L12 PdPt₃ by r2SCAN → magnetisation 0.23 T, spin polarisation at Fermi level -32 %
ZnPuO₄ (#30) by r2SCAN+U → magnetisation 0.30 T
Co₂Ni₅Ir₂ (#2) by r2SCAN → magnetisation 0.97 T, spin polarisation at Fermi level -55 %
Eu₃Ge₅ (#63) by r2SCAN → magnetisation 0.43 T, spin polarisation at Fermi level 8 %
Na₂CrTi₂S₆ (#12) by r2SCAN → magnetisation 0.22 T
EuCd₂Sb₂ (#164) by r2SCAN+rVV10 → magnetisation 0.56 T, spin polarisation at Fermi level 70 % [experiment: saturation moment per atom = 1.4 μB (trigonal, single crystal, in a saturating field, 2 K, isothermal magnetisation)]
MnNbSe₄ (#12) by r2SCAN+rVV10 → magnetisation 0.34 T, spin polarisation at Fermi level 64 %
Ba2Cu2SbO6 (C2/m) by r2SCAN → magnetisation 0.072 T, spin polarisation at Fermi level -100 %
Bi₂Cu₂PuO₄S₂ (#139) by r2SCAN → magnetisation 0.28 T, spin polarisation at Fermi level 63 %
FeZn (P4/mmm) by r2SCAN → magnetisation 1.17 T, spin polarisation at Fermi level -38 %
Na₃GdI₆ (#5) by r2SCAN+rVV10 → magnetisation 0.22 T
Y₂Ni₃RuP₄ (#115) by r2SCAN → magnetisation 0.042 T, spin polarisation at Fermi level 30 %